First-principles data

Ti<sub>2</sub>MoPd (No. 123) / hybrid DFT (HSE06) / cell volume per atom: 15.6 Å^3/atom
KLiRbIrH<sub>6</sub> (No. 216) / DFT-PBEsol / cell volume per atom: 13.9 Å^3/atom
ordered AlP<sub>0.5</sub>Sb<sub>0.5</sub> (No. 160), pressure: 1 GPa / DFT (LDA) / cell volume per atom: 23.7 Å^3/atom
MgPd<sub>2</sub>Cu (No. 225) / DFT (LDA) / cell volume per atom: 13.6 Å^3/atom
RbSrTlCl6 (P312) / DFT (r2SCAN) / cell volume per atom: 35.2 Å^3/atom
Ca<sub>3</sub>Mg<sub>2</sub>Cu<sub>2</sub>As<sub>4</sub> (No. 164) / DFT-PBEsol / cell volume per atom: 20.8 Å^3/atom
rock-salt BaO (No. 225), (001) in-plane biaxial strain of +1% / DFT (LDA) / cell volume per atom: 20.7 Å^3/atom
Hg<sub>3</sub>Zn<sub>3</sub>Se<sub>2</sub>S<sub>2</sub>Te<sub>2</sub> (No. 8) / r2SCANh / cell volume per atom: 26.6 Å^3/atom
In<sub>7</sub>N<sub>3</sub>As<sub>3</sub>Sb (No. 44), uniaxial strain ε = -2.4% along [001] / DFT (r2SCAN) / cell volume per atom: 22.8 Å^3/atom
CuGaSTe (I212121) / DFT (LDA) / cell volume per atom: 21.6 Å^3/atom
InN (F-43m), +2% uniaxial strain along [110] / WC / cell volume per atom: 16.0 Å^3/atom; vs experiment: unstrained InN (P63mc): volume 15.39 Å³/atom (diffraction)
TiSnPtS6 (R3), at 8 GPa / rev-vdW-DF2 / cell volume per atom: 18.0 Å^3/atom
SrAlInSnO<sub>6</sub> (No. 146) / DFT (r2SCAN) / cell volume per atom: 14.4 Å^3/atom
Ga<sub>5</sub>N<sub>3</sub>As<sub>2</sub> (No. 160), pressure: 7.5 GPa / DFT (r2SCAN) / cell volume per atom: 14.6 Å^3/atom
Sc<sub>3</sub>ZnAl<sub>2</sub> (No. 123), (110) in-plane biaxial strain of +1.5% / DFT (r2SCAN) / cell volume per atom: 19.4 Å^3/atom
Hf<sub>2</sub>SiO (No. 194), (0001) in-plane biaxial strain of +1.5% / hybrid DFT (HSE06) / cell volume per atom: 14.7 Å^3/atom